LDA run on TiMoSTe₃ in P3m1, trigonal, -2.25% uniaxial strain along [0001], other dimensions held finished: calculated band gap = 0.00 eV
LDA run on Fe₂Co₂N in P4/mmm, tetragonal, -0.8% biaxial strain in the (001) plane finished: calculated band gap = 0.00 eV
HSE06@PBE run on HfGeTe₄ in Cmc2₁, orthorhombic, +1.5% biaxial strain in the (010) plane finished: calculated band gap = 0.54 eV [observed: unstrained HfGeTe4 (Cmc21): optical gap 0.6 eV (assuming an indirect gap, at room temperature, from a Tauc plot of absorption)]
GGA-PBE run on hcp Co in P6₃/mmc, hexagonal, -3% biaxial strain in the (0001) plane finished: calculated band gap = 0.00 eV [observed: unstrained Co (P63/mmc): band gap 0 eV (a metal, no gap)]
TPSS run on MoSSe in P6̄m2, hexagonal, +3% uniaxial strain along [11-20] finished: calculated band gap = 0.44 eV [observed: MoSSe (Janus 1H monolayer, P3m1): optical gap 1.75 eV (monolayer, 77 K, photoluminescence)]
GGA-PBEsol run on LaGaAlSb3 in P3m1, on the lattice of InGaAlSb3 finished: calculated band gap = 0.00 eV
GGA-PBE run on ordered AlP₀.₅As₀.₅ in Cm, monoclinic, on the lattice of Ga2PAs finished: calculated band gap = 1.41 eV
HSE06@PBE run on perovskite KZnF3 in Pm-3m finished: calculated band gap = 6.32 eV
GW (G0W0 from PBE) run on Ge2CO2 in I-4m2, +1% biaxial strain in the (001) plane finished: calculated band gap = 2.72 eV
GGA-PBE run on ordered W₀.₅Mo₀.₅S₂, sheet, -1% biaxial strain in its plane finished: calculated band gap = 1.83 eV
r²SCAN run on Sn4PtTe10 in P-3m1 finished: calculated band gap = 0.00 eV
GGA-PBE run on HfZr₂TiSi₄ in Pm, monoclinic, +0.8% biaxial strain in the (100) plane finished: calculated band gap = 0.00 eV